Computed values

DFT-PBEsol predicts that NaLi2SeCl (I4mm) has a frequency of the lowest Γ-point optical mode (negative values denote imaginary frequencies) of 100.3 cm-1, an average high-frequency dielectric constant of 3.257, a polarization-averaged long-wavelength refractive index of 1.805 and an optical anisotropy Δn (n_e − n_o) of -0.135.
r2SCAN+rVV10 gives NiAuTe2 (#166) an average DOS within approximately ±0.2 eV of the Fermi level of 0.583 states/eV per atom and a ⟨v_F⟩ of 7.029 10⁵ m/s.
DFT-r2SCAN predicts that MnNb2 (#140) has a density of 8.148 g/cc, a ⟨d_NN⟩ of 2.620 Å, an a-axis length of 6.201 Å, a c-axis lattice parameter of 5.105 Å and a mean bond length between the Mn site and its 10 nearest neighbours of 2.634 Å.
When AlLaGe (I41md) is measured, the volume is 23.23 Å³/atom (diffraction). PET-OMAD-S (machine-learned potential) predicts that AlLaGe (#109) has a volume of 22.9 Å³ per atom.
DFT-r2SCAN predicts that InTi2AlSb4 (R3m) has an average DOS within approximately ±0.2 eV of the Fermi level of 0.337 states/eV per atom, an electron spin polarization in an energy window around E_F of 44.99 % and a maximum site-projected spin moment of 1.229 Bohr magnetons.
DFT-HSE06 predicts that Pb2GaAlZn4Ba2 (#38) has a calculated E_gap of 0.00 eV.
DFT-HSE06 gives CuIr2Ta (#139) (-0.8% biaxial strain in the (001) plane) a frequency of the lowest Γ-point optical mode (negative values denote imaginary frequencies) of 133.9 cm-1.
MS0 gives TaNi6In (P4/mmm) (remark: doubtful: it includes the strain energy of another functional's geometry) a ΔE_f of -0.22 eV atom⁻¹.
DFT-PBEsol gives CsCl-type RuTi an elastic constant C44 of 93.81 GPa, a polycrystalline Poisson's ratio ν (Hill average) of 0.286, a polycrystalline P-wave velocity of 6.684 km s⁻¹, a S-wave velocity of the polycrystalline material of 3.658 km s⁻¹ and a θ_D^el of 502.5 K.
DFT-r2SCAN gives Cs5HBr2F2 (#12) a highest phonon frequency at q = 0 for the cell used in the calculation of 582.1 cm-1.
When TiZn2O4 (Fd-3m) is measured, the density is 5.12 g/cm³ (spinel) and a = 8.45 Å (H1_1 (spinel type), diffraction). DFT-r2SCAN gives TiZn2O4 (#227) a density of 5.369 g/cc, a ⟨d_NN⟩ of 1.915 Å, an a-axis length of 8.436 Å and a mean bond length between the Ti site and its 4 nearest neighbours of 1.840 Å.
DFT-HSE06 predicts that GaInAsSb (#99) has a volume of 26.0 Å³ per atom.